First-principles data

We ran rVV10 on manganese iridium oxide (MnIrO4) (P2/m) and found that its volume is 11.5 Å³ per atom.

We ran r2SCAN on wurtzite ZnSe (P63mc) (uniaxial [11-20] strain of -3%) and found that its volume is 22.4 Å³ per atom. Experimentally, unstrained ZnSe (P63mc) has a volume of 22.39 Å³/atom (diffraction).

When calcium bismuth oxide (Ca7Bi3O2) (I4/mmm) ((001)-plane biaxial strain: +2.4%) is calculated with r²SCAN+D3(BJ), the volume is 25.0 Å³ per atom.

When lithium nickel hydride (Li3NiH6) (C2/m) is calculated with PET-OMat-S (machine-learned potential), the volume is 7.8 Å³ per atom.

We ran CHGNet 0.3.0 (machine-learned potential) on zirconium germanide (ZrGe2) (P6222) and found that its volume is 18.8 Å³ per atom. As measured, ZrGe2 (Cmcm) has a volume of 17.78 Å³/atom (diffraction).

We ran r2SCAN on Al3 Au2 Hf1 Pt1 Zr2 (Amm2) ((001)-plane biaxial strain: -3%) and found that its volume is 17.5 Å³ per atom.

We ran r2SCAN on As1 Ga6 P4 Sb1 (C222) and found that its volume is 21.9 Å³ per atom.

We ran PBEsol on ordered GeS0.2Se0.4Te0.4 (R-3m) and found that its volume is 22.6 Å³ per atom.

We ran SevenNet-l3i5 (machine-learned potential) on cesium thallium fluoride (Cs3TlF4) (R3m) and found that its volume is 28.5 Å³ per atom.

We ran MACE-MPA-0 (machine-learned potential) on hafnium tungsten nitride (HfWN2) (P-6) ((10-10)-plane biaxial strain: -1.6%) and found that its volume is 11.5 Å³ per atom.

We ran PBEsol on ZrO2 (Pnma) and found that its volume is 21.0 Å³ per atom. In the lab, ZrO2 (P21/c) shows a volume of 11.70 Å³/atom (diffraction).

We ran PET-MAD-S 1.6 (machine-learned potential) on Ge7 Si5 (Pm) and found that its volume is 21.6 Å³ per atom.

We ran PBEsol on the W-Ir compound WIr4 (I4/m) and found that its volume is 14.3 Å³ per atom.

When niobium selenide (Nb3Se4) (P63/m) is calculated with r²SCAN+SOC, the volume is 22.0 Å³ per atom. Measurements on it find a volume of 21.48 Å³/atom (diffraction).

We ran PET-MAD-S 1.6+D3(BJ) (machine-learned potential) on CO2 (P42/mnm) (at 0.5 GPa) and found that its volume is 13.5 Å³ per atom. As measured, CO2 (Pa-3) at ambient pressure has a volume of 14.82 Å³/atom (150 K, diffraction).

We ran PBEsol on hafnium chromium silicide (Hf2CrSi2) (C2/m) (AFM, alternating (010) planes) and found that its volume is 15.8 Å³ per atom.